DFT results

Q: What does r2SCAN give for MnGeO3 (space group Pbca)?
A: The E_form is -1.89 eV atom⁻¹.

When NaBa4Sb3O12 (Im-3m) is measured, the static permittivity is 14.8 (cubic, at 1 MHz).
Q: What does revPBE give for NaBa4Sb3O12 (space group Im-3m)?
A: The static ε_r is 41.3.

Experiment gives K3S4Sb (Cmc21) a volume of 29.12 Å³/atom (diffraction).
Q: What does HSEsol give for orthorhombic K₃S₄Sb?
A: The atomic volume is 28.6 Å³ per atom.

In the lab, Ge2Na2Se6Zn (I4/mcm) shows a = 7.757, c = 18.734 Å (293 K, diffraction).
Task: estimate the MS2 result for Ge₂Na₂Se₆Zn (space group #140).
Answer: unit-cell edge length a 7.815 angstrom and cell length c 18.767 angstrom

In the lab, Cd2O4Sn (Pbam) shows a volume of 12.51 Å³/atom (diffraction).
Task: estimate the HSE06 result for Sr2PbO4-type Cd₂O₄Sn.
Answer: atomic volume 12.7 Å³ per atom

In experiments on AgGaSe2 (I-42d), the band gap is 1.8 eV (chalcopyrite, 298 K).
Task: estimate the r²SCAN with spin-orbit coupling result for chalcopyrite AgGaSe₂ (space group #122) (on the r2SCAN structure).
Answer: theoretical E_gap 0.80 eV

Q: What does MS2 give for hexagonal Ce₂O₃?
A: The spin contribution to the Ce magnetic moment is 0.89 μB.

As measured, AlN (F-43m) has a highest zone-centre phonon of 646 cm⁻¹ (film, infrared spectroscopic ellipsometry).
Task: estimate the LAK result for zinc-blende AlN (remark: without LO-TO splitting).
Answer: highest Γ-point phonon frequency 667 1/cm